Calculated properties

Formula & Symmetry & System & Theory & Remark & Result & experiment \\
\hline
SnPtS4 & - & 2D sheet & DFT-PBEsol & - & ionization potential 6.04 eV & - \\
LaY (11-20) & P3m1 & 3.7 Å thick layer & DFT-PBE & - & surface energy 0.97 J/m² & - \\
MgBC (11-20) & P-6m2 & 8.5 Å thick layer & DFT-PBEsol & - & density of states within about 0.2 eV of the Fermi level 0.254 states/eV per atom & - \\
In3AlN4 & P3m1 & neutral N vacancy (site 1 of 4), 32-atom cell & DFT-r2SCAN & - & largest shift of a host atom 0.181 Å & - \\
SnSb (100) & Pmna & 12.0 Å thick layer & DFT-PBEsol & - & work function 4.16 eV & - \\
Sb4Se3Te3 & Pm & sheet, 2 layers & DFT-HSE06 & - & computed band gap 0.63 eV & bulk Sb2Se1.5Te1.5 (alloy): optical gap 0.09 eV (optical properties) \\
La3LuO6 (010) & Cm & 7.7 Å thick layer & DFT-PBE & - & computed smallest direct gap 2.780 eV & - \\
CdSnTe3 & R3m & - & DFT-PBE & - & volume 30.6 Å³ per atom & - \\
ordered In0.25Ga0.25Al0.5P & P3m1 & neutral P vacancy (next to 3 Al and 1 Ga), 32-site supercell & DFT-HSE06 & - & computed widest gap near the Fermi level 0.612 eV; computed gap between filled and empty levels 0.000 eV & - \\
ordered In0.5Al0.5N & Cm & - & DFT-PBEsol & - & density 5.502 g/cm³; mean distance to the nearest neighbour 1.973 Å; lattice constant a 12.19 Å; lattice constant b 3.302 Å; lattice constant c 7.910 Å; β of the conventional cell 105.0 ° & - \\
CrB-type YGe & Cmcm & (010) surface, 5.4 Å film & SevenNet-l3i5 (machine-learned potential) & - & surface energy 0.75 J/m² & - \\
WSSe & Cm & 2D sheet, 2L & r2SCAN+D3(BJ) & - & computed smallest direct gap 1.666 eV & WSSe (alloy, P63/mmc): optical gap 1.77 eV (1 layer, micro-photoluminescence peak) \\
Hf2ZrSe4Te2 & C2/m & 2D sheet, thickness 1 layer & PBE+D3(BJ) & - & work function 4.92 eV & - \\
Ba2SrTi3O9 & Amm2 & neutral Sr-on-Ba antisite defect (site 1 of 2), 30 atoms per supercell, pure elements as reference & DFT-PBEsol & doubtful & formation energy -0.08 eV & - \\
vacancy-ordered double perovskite Cs2PtBr6 & - & - & DFT-PBE & - & volume 37.5 Å³ per atom & - \\
BaSi2 & Pnma & Ga atom occupying a Si lattice site (site 3 of 3), site fraction 1/16 & PET-OMat-S+D3(BJ) (machine-learned potential) & - & substitution energy 0.32 eV & - \\